Calculated properties

* LiZr3O6 (Cm): DFT (r2SCAN) V/N 12.6 A^3/atom
* MgZrZn (P4/nmm): hybrid DFT (HSE06) V/N 19.8 A^3/atom
* Sr2CdSb2 (Cmc2_1): DFT-PBEsol V/N 32.5 A^3/atom
* W4Mo3 (I4/mmm), -1% axial strain in the [110] direction: DFT (r2SCAN) V/N 15.8 A^3/atom
* Zr3In2Ga (P4/mmm): DFT-PBEsol V/N 20.2 A^3/atom
* Ruddlesden-Popper Ba2ZrO4, +3% axial strain in the [001] direction: hybrid DFT (HSE06) V/N 17.1 A^3/atom; vs measured: unstrained Ba2ZrO4 (I4/mmm): volume 17.16 Å³/atom (diffraction)
* KNbO3 (Amm2): vdW-DF2 V/N 14.0 A^3/atom; vs measured: volume 12.94 Å³/atom (diffraction)
* montroydite (HgO) (Pnma), -1.5% uniaxial strain along [100]: rev-vdW-DF2 V/N 16.6 A^3/atom; vs measured: unstrained HgO (Pnma): volume 16.07 Å³/atom (diffraction)
* VMoO5 (P4/n): mBEEF (remark: doubtful) V/N 14.4 A^3/atom; vs measured: volume 13.30 Å³/atom (diffraction)
* Cd2Zr3O8 (C2/m), +1% biaxial strain parallel to (010): DFT (r2SCAN) V/N 14.5 A^3/atom
* FeIrMnGa (F-43m): SevenNet-0 (machine-learned potential) V/N 13.3 A^3/atom
* PbPtO4 (P2/m): WC V/N 12.4 A^3/atom
* PbGe4SiN8 (I-4), +0.8% axial strain in the [001] direction: DFT (r2SCAN) V/N 11.9 A^3/atom
* Mn3Fe2Co2 (Cm): MEAM (force field) V/N 11.8 A^3/atom
* Cu4ZrSnO6 (Cm): DFT (r2SCAN) V/N 12.7 A^3/atom
* Pt2Mo-type VNi2 (Immm): r2SCAN+rVV10 V/N 11.0 A^3/atom; vs measured: volume 11.57 Å³/atom (diffraction)
* Ti5Pd2 (I4/mmm): DFT (r2SCAN) V/N 16.4 A^3/atom
* NbSn2Te3SSe2 (Cm): optPBE-vdW V/N 30.5 A^3/atom
* Zr3Fe2Au (P4/mmm): EAM (force field) V/N 17.6 A^3/atom
* Cd2ZnS2Te (P3m1), -0.75% axial strain in the [1-100] direction: DFT (LDA) V/N 24.5 A^3/atom
* Ti3VC2P2 (P-3m1), +3.6% uniaxial strain along [0001]: DFT (r2SCAN) V/N 12.3 A^3/atom
* V4GaGe (P4/mmm): PET-MAD-S 1.6 (machine-learned potential) V/N 13.7 A^3/atom
* AcCuTeO6 (P312): DFT-PBEsol V/N 13.8 A^3/atom
* Hf2Zr4MnSn2 (Amm2): hybrid DFT (HSE06) V/N 21.2 A^3/atom